DFT results

Ag2Nb2VO7F3 (#4) by r²SCAN -> calculated bandgap energy 1.94 eV
CsRbSi4O9 (#173) by HSE06 -> calculated bandgap energy 6.72 eV
Ge2MoN4 (R3m) by r²SCAN -> calculated bandgap energy 0.93 eV
Au2TeCl6 (#12) by r2SCAN+rVV10 -> calculated bandgap energy 1.98 eV
CdSb2O6 (P321) by r²SCAN -> calculated bandgap energy 1.88 eV [expt.: CdSb2O6 (P-31m): band gap = 3.48 eV (powder, diffuse reflectance)]
V2WO8 (#63) by HSE06 -> calculated bandgap energy 2.39 eV
AlSi2C2N (#31) by GW (G0W0@r2SCAN) -> calculated bandgap energy 2.73 eV
Sr2Ca2PtSbTe3 (P63/mmc) by r²SCAN -> calculated bandgap energy 0.00 eV
WC-type vanadium nitride (#187) by r²SCAN -> calculated bandgap energy 0.00 eV [expt.: VN (NaCl type, Fm-3m): band gap = 0 eV (a metal, no gap)]
Ta3VSb12O32 (#1) by HSEsol -> calculated bandgap energy 2.55 eV
MgWMoN4H2 (P3m1) by r2SCAN+rVV10 -> calculated bandgap energy 1.02 eV
Cs2Ag2TiTe4 (#132) by HSE06 -> calculated bandgap energy 1.54 eV
Y23AgAl8O48 (Pm) by HSE06 -> calculated bandgap energy 1.72 eV
LaV3O9 (#33) by PBEsol -> calculated bandgap energy 1.75 eV
LiNiAlBr6 (#149) by HSE06 -> calculated bandgap energy 3.59 eV
Bi4S3F6 (#220) by HSE06 -> calculated bandgap energy 1.51 eV
Ag2CdSnSe2S2 (C2) by HSE06 -> calculated bandgap energy 1.02 eV
CsLuO2 (#194) by HSE06 -> calculated bandgap energy 4.00 eV
BP (boron phosphide) (#160) by HSE06 -> calculated bandgap energy 2.07 eV [expt.: BP (adamantine, F-43m): band gap = 2.0 eV (300 K)]
CaIn2Se4 (#166) by HSE06+D3 -> calculated bandgap energy 0.92 eV
Y10O9(O2)6 (#1) by HSE06 -> calculated bandgap energy 5.53 eV
MgCrO4 (magnesium chromate) (#62) by HSE06 -> calculated bandgap energy 3.99 eV
GaAl3O6 (Pc) by HSE06 -> calculated bandgap energy 6.75 eV [expt.: GaAl3O6 (alloy, R-3c): band gap = 7.88 eV (film, XPS energy-loss onset)]
CuZn2AlS4 (Pc) by HSE06 -> calculated bandgap energy 3.11 eV